Computed values

We ran DFT-r2SCAN on Ti3Ni4Ga2 [P-3m1] and found that its average volume per atom is 12.8 Å³ per atom.
When Eu2Ru2O7 [Fd-3m] is calculated with DFT-r2SCAN, the average volume per atom is 12.4 Å³ per atom.
When ThNi2Si2 [I4/mmm] is calculated with DFT-PBEsol, the average volume per atom is 15.5 Å³ per atom. When ThNi2Si2 (I4/mmm) is measured, the volume is 15.87 Å³/atom (diffraction).
When NbP [P-6m2] is calculated with r²SCAN+rVV10, the average volume per atom is 15.9 Å³ per atom.
When CaIn5O8 [P4332] is calculated with DFT-r2SCAN, the average volume per atom is 14.1 Å³ per atom.
We ran r²SCAN+U+rVV10 on GaFe3Li4O8 [R-3m] and found that its average volume per atom is 9.0 Å³ per atom.
When InCaBr3 [Cmcm] is calculated with r²SCAN+rVV10, the average volume per atom is 31.7 Å³ per atom.
When IrBe4Al [F-43m] is calculated with r²SCAN+rVV10, the average volume per atom is 9.4 Å³ per atom.
When HgAsO3 [P-31m] is calculated with DFT-r2SCAN, the average volume per atom is 15.7 Å³ per atom.
When Zr10Ba15LiO35 [I-4] (spin polarization neglected) is calculated with DFT-r2SCAN, the average volume per atom is 15.9 Å³ per atom.
We ran r²SCAN+rVV10 on CsDyCdSe3 [Cmcm] and found that its average volume per atom is 30.9 Å³ per atom. Experiment gives it a volume of 31.00 Å³/atom (153 K, diffraction).
When K2Ni2C12O12·2H2O [P2_1/c] is calculated with DFT-r2SCAN, the average volume per atom is 10.5 Å³ per atom.
When PdK2Te2 [Immm] is calculated with r²SCAN+rVV10, the average volume per atom is 31.9 Å³ per atom.
We ran DFT-r2SCAN on NiYbH3 [Pm-3m] and found that its average volume per atom is 8.5 Å³ per atom.
When BaTe2O6 [Cmcm] is calculated with DFT-r2SCAN, the average volume per atom is 14.7 Å³ per atom.
We ran DFT-r2SCAN on V3Rh2 [I4/mmm] and found that its average volume per atom is 13.5 Å³ per atom.
We ran r²SCAN+rVV10 on SnAg2Cl6 [R-3] and found that its average volume per atom is 23.9 Å³ per atom.
We ran r²SCAN+U on melilite-type V2CoK2O7 and found that its average volume per atom is 16.6 Å³ per atom.
We ran r²SCAN0 on Sr7CaZr8B16O48 [R-3] and found that its average volume per atom is 12.0 Å³ per atom.
When Zn2SnSiP4 [I-4] is calculated with DFT-r2SCAN, the average volume per atom is 20.7 Å³ per atom.
When alpha-TaBiO4 is calculated with HSE06+D3, the average volume per atom is 13.5 Å³ per atom. Measurements on it find a volume of 13.72 Å³/atom (diffraction).
When Ti2P5O16 [P2/c] is calculated with DFT-r2SCAN, the average volume per atom is 14.4 Å³ per atom.
We ran DFT-r2SCAN on Cu2BeSnS4 [I-42m] and found that its average volume per atom is 18.3 Å³ per atom.
When Sc2Ba3O5Se [P4/mmm] is calculated with DFT-r2SCAN, the average volume per atom is 18.2 Å³ per atom.